DFT results

Q: What does r2SCAN meta-GGA give for TlRhUS₃ [Cmcm]?
A: The Vzz at the Tl nucleus is -10.6 ×10²¹ V/m², the EFG asymmetry parameter η at the Tl site is 0.26, the Vzz at the Rh nucleus is 9.77 ×10²¹ V/m² and the EFG asymmetry parameter η at the Rh site is 0.67.

Task: estimate the r2SCAN+rVV10 result for CrGeOS [Amm2].
Answer: Vzz at the S nucleus -4.83 ×10²¹ V/m², EFG asymmetry parameter η at the S site 0.18, magnitude of the S quadrupole coupling constant 8.10 MHz and max. NQR freq. (S) 4.07 MHz

Task: estimate the r2SCAN meta-GGA result for Ta₅Ge₃B [P6₃/mcm].
Answer: Vzz at the Ge nucleus 9.00 ×10²¹ V/m², EFG asymmetry parameter η at the Ge site 0.77, magnitude of the Ge quadrupole coupling constant 42.7 MHz, max. NQR freq. (Ge) 6.75 MHz, Vzz at the B nucleus 0.67 ×10²¹ V/m² and EFG asymmetry parameter η at the B site 0.00

Task: estimate the r2SCAN+rVV10 result for ordered LiInTe₁.₅Se₀.₅ [C2].
Answer: Vzz at the Li nucleus -0.058 ×10²¹ V/m², EFG asymmetry parameter η at the Li site 0.44, magnitude of the Li quadrupole coupling constant 0.056 MHz, max. NQR freq. (Li) 0.029 MHz, Vzz at the In nucleus -1.15 ×10²¹ V/m² and EFG asymmetry parameter η at the In site 0.32

Q: What does r2SCAN meta-GGA give for Rb₂TlBiF₆ [P2₁/c]?
A: The Vzz at the Rb nucleus is -2.98 ×10²¹ V/m², the EFG asymmetry parameter η at the Rb site is 0.90, the magnitude of the Rb quadrupole coupling constant is 9.63 MHz, the max. NQR freq. (Rb) is 5.42 MHz, the Vzz at the Tl nucleus is -3.94 ×10²¹ V/m² and the EFG asymmetry parameter η at the Tl site is 0.45.

Q: What does r2SCAN meta-GGA give for La₂TaNbN₅ [Cmc2₁]?
A: The Vzz at the Ta nucleus is 14.6 ×10²¹ V/m², the EFG asymmetry parameter η at the Ta site is 0.90, the magnitude of the Ta quadrupole coupling constant is 1122 MHz, the max. NQR freq. (Ta) is 220 MHz, the Vzz at the Nb nucleus is 6.76 ×10²¹ V/m² and the EFG asymmetry parameter η at the Nb site is 0.35.

Task: estimate the r2SCAN+rVV10 result for SrAg₂PbCl₈ [P-1].
Answer: Vzz at the Ag nucleus 0.44 ×10²¹ V/m², EFG asymmetry parameter η at the Ag site 0.33, Vzz at the Sr nucleus -1.08 ×10²¹ V/m², EFG asymmetry parameter η at the Sr site 0.24, magnitude of the Sr quadrupole coupling constant 7.95 MHz and max. NQR freq. (Sr) 1.32 MHz

Q: What does r2SCAN meta-GGA give for La₂Ni₃ZnAs₄ [P-4m2]?
A: The Vzz at the La nucleus is -1.91 ×10²¹ V/m², the EFG asymmetry parameter η at the La site is 0.12, the magnitude of the La quadrupole coupling constant is 9.52 MHz, the max. NQR freq. (La) is 2.04 MHz, the Vzz at the Zn nucleus is -0.78 ×10²¹ V/m² and the EFG asymmetry parameter η at the Zn site is 0.00.

Q: What does r2SCAN meta-GGA give for Sr₄NiGa₃ [Pmm2]?
A: The Vzz at the Ni nucleus is 1.58 ×10²¹ V/m², the EFG asymmetry parameter η at the Ni site is 0.17, the magnitude of the Ni quadrupole coupling constant is 6.20 MHz and the max. NQR freq. (Ni) is 3.12 MHz.

Task: estimate the r2SCAN meta-GGA result for BaPd4Sn2 [I4/mcm].
Answer: Vzz at the Ba nucleus 18.8 ×10²¹ V/m², EFG asymmetry parameter η at the Ba site 0.00, magnitude of the Ba quadrupole coupling constant 107 MHz, max. NQR freq. (Ba) 53.6 MHz, Vzz at the Pd nucleus 5.58 ×10²¹ V/m² and EFG asymmetry parameter η at the Pd site 1

Q: What does r2SCAN meta-GGA give for Sr₂Pd₃Zn₂ [C2/m]?
A: The Vzz at the Sr nucleus is 7.23 ×10²¹ V/m², the EFG asymmetry parameter η at the Sr site is 0.84, the magnitude of the Sr quadrupole coupling constant is 53.3 MHz, the max. NQR freq. (Sr) is 8.36 MHz, the Vzz at the Zn nucleus is 6.68 ×10²¹ V/m² and the EFG asymmetry parameter η at the Zn site is 0.36.

Task: estimate the r2SCAN meta-GGA result for ScNiIr₂B [P4/mmm].
Answer: Vzz at the Sc nucleus -1.99 ×10²¹ V/m², EFG asymmetry parameter η at the Sc site 0.00, magnitude of the Sc quadrupole coupling constant 10.6 MHz, max. NQR freq. (Sc) 2.27 MHz, Vzz at the Ni nucleus 4.03 ×10²¹ V/m² and EFG asymmetry parameter η at the Ni site 0.00

Q: What does r2SCAN meta-GGA give for Rh₆GeB₃ [P2₁/m]?
A: The Vzz at the Ge nucleus is 5.16 ×10²¹ V/m², the EFG asymmetry parameter η at the Ge site is 0.78, the magnitude of the Ge quadrupole coupling constant is 24.4 MHz and the max. NQR freq. (Ge) is 3.86 MHz.

Task: estimate the r2SCAN meta-GGA result for BaPd₄SnAs₂ [P4/mmm].
Answer: Vzz at the As nucleus 16.7 ×10²¹ V/m², EFG asymmetry parameter η at the As site 0.00, magnitude of the As quadrupole coupling constant 125 MHz and max. NQR freq. (As) 62.6 MHz

Q: What does r2SCAN+rVV10 give for Fr2CaBr2Cl2 [I4/mmm]?
A: The Vzz at the Br nucleus is 4.07 ×10²¹ V/m², the EFG asymmetry parameter η at the Br site is 0.00, the magnitude of the Br quadrupole coupling constant is 30.4 MHz, the max. NQR freq. (Br) is 15.2 MHz, the Vzz at the Cl nucleus is 3.53 ×10²¹ V/m² and the EFG asymmetry parameter η at the Cl site is 0.19.

Task: estimate the r2SCAN meta-GGA result for SrYNi2P2 [P-3m1].
Answer: Vzz at the Ni nucleus 4.11 ×10²¹ V/m², EFG asymmetry parameter η at the Ni site 0.00, magnitude of the Ni quadrupole coupling constant 16.1 MHz, max. NQR freq. (Ni) 8.06 MHz, Vzz at the P nucleus -0.57 ×10²¹ V/m² and EFG asymmetry parameter η at the P site 0.00

Q: What does r2SCAN meta-GGA give for La₂PtCuAu [P2₁/m]?
A: The Vzz at the Cu nucleus is -2.84 ×10²¹ V/m², the EFG asymmetry parameter η at the Cu site is 0.78, the magnitude of the Cu quadrupole coupling constant is 15.1 MHz and the max. NQR freq. (Cu) is 8.29 MHz.

Task: estimate the r2SCAN meta-GGA result for ordered Sr₀.₂₅Ca₀.₇₅Si [Pmm2].
Answer: Vzz at the Sr nucleus -1.32 ×10²¹ V/m², EFG asymmetry parameter η at the Sr site 0.47, magnitude of the Sr quadrupole coupling constant 9.77 MHz and max. NQR freq. (Sr) 1.60 MHz

Q: What does r2SCAN+rVV10 give for Cs3LiI4 [Cmcm]?
A: The Vzz at the Li nucleus is 0.04 ×10²¹ V/m², the EFG asymmetry parameter η at the Li site is 0.81, the magnitude of the Li quadrupole coupling constant is 0.039 MHz and the max. NQR freq. (Li) is 0.022 MHz.

Task: estimate the r2SCAN+U result for LuVO3 [Pnma].
Answer: Vzz at the Lu nucleus -20.0 ×10²¹ V/m², EFG asymmetry parameter η at the Lu site 0.41, magnitude of the Lu quadrupole coupling constant 1690 MHz, max. NQR freq. (Lu) 356 MHz, Vzz at the V nucleus -6.59 ×10²¹ V/m² and EFG asymmetry parameter η at the V site 0.41

Task: estimate the r2SCAN meta-GGA result for beta-potassium borohydride.
Answer: Vzz at the K nucleus -0.191 ×10²¹ V/m², EFG asymmetry parameter η at the K site 0.00, magnitude of the K quadrupole coupling constant 0.278 MHz, max. NQR freq. (K) 0.139 MHz, Vzz at the B nucleus 0.00 ×10²¹ V/m² and Vzz at the H nucleus 1.79 ×10²¹ V/m²

Task: estimate the r2SCAN meta-GGA result for Sc₄Ti₂C₃S₃ [C2/c].
Answer: Vzz at the Ti nucleus 2.18 ×10²¹ V/m², EFG asymmetry parameter η at the Ti site 0.51, magnitude of the Ti quadrupole coupling constant 13.0 MHz and max. NQR freq. (Ti) 2.72 MHz

Q: What does r2SCAN+rVV10 give for Y5SiBi2 [Pnma]?
A: The Vzz at the Si nucleus is 1.68 ×10²¹ V/m², the EFG asymmetry parameter η at the Si site is 0.12, the Vzz at the Bi nucleus is -11.1 ×10²¹ V/m², the EFG asymmetry parameter η at the Bi site is 0.91, the magnitude of the Bi quadrupole coupling constant is 113 MHz and the max. NQR freq. (Bi) is 17.5 MHz.

Task: estimate the r2SCAN meta-GGA result for AgSeF₆ [P312].
Answer: Vzz at the Ag nucleus -2.81 ×10²¹ V/m², EFG asymmetry parameter η at the Ag site 0.00, Vzz at the Se nucleus 0.16 ×10²¹ V/m², EFG asymmetry parameter η at the Se site 0.00, Vzz at the F nucleus 20.7 ×10²¹ V/m² and EFG asymmetry parameter η at the F site 0.10

Q: What does r2SCAN meta-GGA give for Dy₃InN [Pm-3m]?
A: The Vzz at the In nucleus is 0.00 ×10²¹ V/m² and the Vzz at the N nucleus is 0.00 ×10²¹ V/m².

Q: What does r2SCAN meta-GGA give for niobium diboride (NbB₂) [I4₁/amd]?
A: The Vzz at the Nb nucleus is -2.54 ×10²¹ V/m², the EFG asymmetry parameter η at the Nb site is 0.00, the magnitude of the Nb quadrupole coupling constant is 19.7 MHz, the max. NQR freq. (Nb) is 3.28 MHz, the Vzz at the B nucleus is 0.20 ×10²¹ V/m² and the EFG asymmetry parameter η at the B site is 0.28.
Measurements on NbB2 (P6/mmm) find a quadrupole coupling of 33.6 MHz (for Nb, for ⁹³Nb, by nuclear magnetic resonance, on a powder).

Q: What does r2SCAN meta-GGA give for YMgGaS₄ [Imma]?
A: The Vzz at the Y nucleus is 3.38 ×10²¹ V/m², the EFG asymmetry parameter η at the Y site is 0.14, the Vzz at the Mg nucleus is 0.51 ×10²¹ V/m², the EFG asymmetry parameter η at the Mg site is 0.03, the magnitude of the Mg quadrupole coupling constant is 2.43 MHz and the max. NQR freq. (Mg) is 0.730 MHz.

Q: What does r2SCAN meta-GGA give for CaPt₂Sn₄ [Pnma]?
A: The Vzz at the Ca nucleus is 1.65 ×10²¹ V/m², the EFG asymmetry parameter η at the Ca site is 0.38, the magnitude of the Ca quadrupole coupling constant is 1.63 MHz and the max. NQR freq. (Ca) is 0.344 MHz.

Task: estimate the r2SCAN meta-GGA result for Hf4Fe3Pd [Pmmm].
Answer: Vzz at the Pd nucleus 5.66 ×10²¹ V/m², EFG asymmetry parameter η at the Pd site 0.13, magnitude of the Pd quadrupole coupling constant 90.3 MHz and max. NQR freq. (Pd) 27.0 MHz

Q: What does r2SCAN meta-GGA give for Y₂HfCu₄Ge₄ [Immm]?
A: The Vzz at the Cu nucleus is -2.20 ×10²¹ V/m², the EFG asymmetry parameter η at the Cu site is 0.26, the magnitude of the Cu quadrupole coupling constant is 11.7 MHz and the max. NQR freq. (Cu) is 5.93 MHz.

Task: estimate the r2SCAN meta-GGA result for Y3RuAl3Sn2 [P-62m].
Answer: Vzz at the Al nucleus -3.58 ×10²¹ V/m², EFG asymmetry parameter η at the Al site 0.13, magnitude of the Al quadrupole coupling constant 12.7 MHz, max. NQR freq. (Al) 3.79 MHz, Vzz at the Sn nucleus -12.5 ×10²¹ V/m² and EFG asymmetry parameter η at the Sn site 0.00

Q: What does r2SCAN meta-GGA give for Cr₆AlSn [R-3]?
A: The Vzz at the Cr nucleus is 1.45 ×10²¹ V/m², the EFG asymmetry parameter η at the Cr site is 0.91, the magnitude of the Cr quadrupole coupling constant is 5.26 MHz, the max. NQR freq. (Cr) is 2.97 MHz, the Vzz at the Al nucleus is 1.57 ×10²¹ V/m² and the EFG asymmetry parameter η at the Al site is 0.00.